compound  space group  system  experimental value  method  remark  E_vac − E_CBM [eV]
chalcopyrite AgGaS2  I-42d  (110) surface, 6.1 Å film  -  DFT (PBEsol)  -  4.17
α-PbO2-type germania  -  (100) surface, 6.5 Å film  -  HSE06@PBE  -  6.19
ordered Sn0.5Ge0.5S2  -  2D sheet  -  LAK  -  4.36
trigonal ordered Mg0.5Cd0.5S  No. 156  (11-20) surface, 4.1 Å film  -  PBE+D3(BJ)  -  3.52
Sb2Se3  Pnma  sheet, 1 layer  Sb2Se3 (Pnma): electron affinity 4.15 eV  r2SCAN+D3(BJ)  -  4.29
Li3PSe4  I-42m  (100) surface, 14.9 Å film  -  TPSS  -  3.94
CuZnO2  -  slab model of the (110) surface, about 8 Å thick ({110} on the underlying tetragonal axes), with Mg for the outermost Cu  -  DFT (r2SCAN)  -  3.51
trigonal Pb4C3Ge  No. 156  (11-20) surface, 9.8 Å film  -  PW91  -  4.16
trigonal In3AsSb2  No. 156  (11-20) surface, 4.5 Å film  -  DFT (PBE)  -  3.43
As4Se3S3  -  sheet  -  DFT (PBEsol)  doubtful  3.34
cubic zinc telluride (ZnTe)  No. 216  (110) surface, 4.3 Å film  ZnTe (F-43m): electron affinity 3.5 eV (300 K)  LDA+U  -  3.27
MgZnSe2  P3m1  (11-20) surface, 8.3 Å film  -  DFT (PBE)  -  3.68
BiSbSe2Te  R3m  sheet, 2 layers  -  PBE+D3(BJ)  -  4.73
rhombohedral InGaMgO4  No. 160  (11-20) surface, 5.0 Å film  -  DFT (LDA)  -  4.39
tetragonal B2Te5  No. 87  (100) surface, 12.0 Å film  -  PBE+D3(BJ)  -  4.42
β-gallium(III) oxide  -  (100) surface, 12.1 Å film  electron affinity 4 eV (single crystal, (100) face, photoemission spectroscopy)  PBE0@PBE  -  4.38